Simulation summary

Crystal; lab value; Theory; Volume [Å³/atom]
ferroelectric NaNO2; volume 13.92 Å³/atom (diffraction); AM05; 14.0